Computed values

Crystal, Symmetry, System, Theory, Remark, Result, expt.
cubic Laves phase LaAl2, Fd-3m, -, revTPSS, -, cell parameter a 8.078 Å, "a = 8.18 Å (C15 (Cu2Mg type), diffraction)"
caesium manganese bromide, P6₃/mmc, -, optB88-vdW, -, local spin moment on Mn 4.35 μB, "ordered moment = 3.3 μB (for Mn, extrapolated to 0 K, by neutron scattering)"
orthorhombic Fe₇C₃, Pnma, -, MS2, -, cell parameter a 4.490 Å; b lattice parameter 6.817 Å; length of lattice vector c 11.685 Å, "a = 4.537, b = 6.892, c = 11.913 Å (diffraction, on the paper's own axes)"
YbTe, Fm-3m, -, optB86b-vdW, without LO-TO splitting, highest optical phonon frequency at Γ 121 cm^-1, zone-centre TO phonon = 98 cm⁻¹ (IR)
frankdicksonite (barium difluoride), -, -, rev-vdW-DF2, -, C33 91.1 GPa; C44 24.6 GPa; C66 24.6 GPa, "C44 = 25.68 GPa (single crystal, 298 K)"
chromium sesquioxide, R-3c, -, vdW-DF3-opt2, -, bulk modulus B 216 GPa, bulk modulus = 224 GPa (corundum)
calcium difluoride, Fm-3m, -, r²SCAN+rVV10, -, Γ-point TO mode frequency 272 cm^-1, zone-centre TO phonon = 257 cm⁻¹ (infrared-active mode)
CuAl2O4, Fd-3m, -, GGA-PBE, -, heat of formation -2.23 eV atom⁻¹, "formation enthalpy = -1824 kJ/mol (powder, DSC of the reaction with CO)"
CuSe₃Br, Pmna, -, HSE, -, bulk modulus B 18 GPa, -
yuanjiangite (AuSn), -, -, DFT-LDA, -, cell parameter a 4.292 Å; length of lattice vector c 5.504 Å, "a = 4.322, c = 5.522 Å (B8_1)"
ReO3-type scandium(III) fluoride, -, -, LAK, -, C33 273 GPa; C44 18.9 GPa; C66 18.9 GPa, -
Tl₂SnS₃, C2/m, -, vdW-DF2, -, theoretical min. direct gap 0.78 eV, band gap = 1.44 eV (monoclinic)
stolzite (lead tungsten oxide), -, cell and ions relaxed in r2SCAN+rVV10, r²SCAN, -, optical dielectric constant 4.66, "electronic permittivity = 4.3 (single crystal, in the basal plane, 293 K, infrared reflectivity oscillator fit)"
Ca3Al2Si3O12, Ia-3d, -, BEEF-vdW, -, shear modulus of a randomly oriented polycrystal 97.6 GPa; tensile modulus (isotropic) 241 GPa; polycrystalline Poisson's ratio ν 0.234; C11 287 GPa; C12 82.5 GPa; C13 82.5 GPa, "shear modulus = 104 GPa (garnet, 298 K), Poisson's ratio = 0.237 (grossular garnet, 300 K, isotropic average from elastic moduli), C11 = 321.7 GPa (grossular, garnet, single crystal, 298 K, 99 mol% grossular), C12 = 91.2 GPa (grossular, garnet, single crystal, 298 K, 99 mol% grossular)"
niobium(III) nitride, Fm-3m, -, MS2, -, cell parameter a 4.397 Å, a = 4.38 Å (B1 (rock-salt))
LaOs₄Sb₁₂, Im-3, -, LAK, -, longitudinal sound velocity 4.36 km/s; transverse speed of sound 2.53 km/s; Debye temperature 283 K, "Debye temperature = 270 K (single crystal, calorimetric, relaxation calorimetry)"
zinc blende mercury(II) selenide, -, -, HSE, -, volume 29.5 Å³ per atom, volume = 28.15 Å³/atom (diffraction)
sinoite (disilicon dinitride oxide), -, -, optB86b-vdW, -, cell parameter a 8.927 Å; b lattice parameter 5.503 Å; length of lattice vector c 4.871 Å, "a = 8.872, b = 5.492, c = 4.849 Å (diffraction, on the paper's own axes)"
zinc blende beryllium selenide, -, geometry optimized with r2SCAN, r²SCANh, -, theoretical band gap Eg 3.65 eV, band gap = 4.2 eV
orthorhombic indium orthovanadate, -, -, "r²SCAN0, Reuss's bound, as under hydrostatic pressure", -, bulk modulus B 89 GPa, "bulk modulus = 69 GPa (powder, synchrotron X-ray diffraction in a diamond-anvil cell)"
spinel cobaltosic oxide, -, -, r²SCAN0, -, theoretical band gap Eg 4.73 eV, -
B1 silver monochloride, -, geometry optimized with r2SCAN, r²SCAN with independent particles and G0W0's gap, -, optical dielectric constant 4.12, electronic permittivity = 4.01 (NaCl type)
CsCl-type iron monoaluminide, -, -, GGA-PBEsol, -, heat of formation -0.33 eV atom⁻¹, formation enthalpy = -50 kJ/mol (thermochemical measurement)
lead hafnium oxide, Pbam, -, LAK, -, cell parameter a 5.924 Å; b lattice parameter 11.824 Å; length of lattice vector c 8.276 Å, "a = 5.84, b = 11.706, c = 8.175 Å (diffraction, on the paper's own axes)"
smithsonite (zinc(II) carbonate), -, -, r²SCAN, -, heat of formation -1.57 eV atom⁻¹, formation enthalpy = -812.78 kJ/mol (298.15 K)
pyrochlore Sn₂Ta₂O₇, -, -, revPBE, -, volume 14.2 Å³ per atom, volume = 13.08 Å³/atom (diffraction)
NaCl-type sodium iodide, -, -, OFR2, -, shear modulus of a randomly oriented polycrystal 10.0 GPa; tensile modulus (isotropic) 25.4 GPa; polycrystalline Poisson's ratio ν 0.265; C11 38.1 GPa; C12 8.0 GPa; C13 8.0 GPa, "shear modulus = 8.5 GPa (cubic, polycrystal, 293 K), Young's modulus = 22 GPa, Poisson's ratio = 0.274 (298.15 K), C11 = 30.1 GPa (single crystal), C12 = 9.12 GPa (cubic, single crystal)"
CsSmGeSe₄, P2₁2₁2₁, cell and ions relaxed in r2SCAN+rVV10, HSE, 4f levels left out, theoretical min. direct gap 2.63 eV, band gap = 2.2 eV
scheelite-type BaMoO4, I41/a, -, optB88-vdW, without LO-TO splitting, highest optical phonon frequency at Γ 875 cm^-1, highest zone-centre phonon = 892 cm⁻¹ (spontaneous Raman)
gadolinium orthovanadate, I4₁/amd, -, revPBE, -, shear modulus of a randomly oriented polycrystal 42.9 GPa; tensile modulus (isotropic) 114 GPa; polycrystalline Poisson's ratio ν 0.326; C11 187 GPa; C12 35.8 GPa; C13 74.0 GPa, -
wulfenite (lead molybdenum oxide), I4₁/a, -, DFT-LDA, -, highest Γ-point phonon frequency including LO-TO splitting 888 cm^-1, -
rock salt europium monotelluride, Fm-3m, -, B3LYP, -, highest Γ-point phonon frequency including LO-TO splitting 135 cm^-1; ωLO(q → 0) 135 cm^-1, "EuTe (phase not stated): zone-centre LO phonon = 145 cm⁻¹ (1.8 K, resonant Raman scattering)"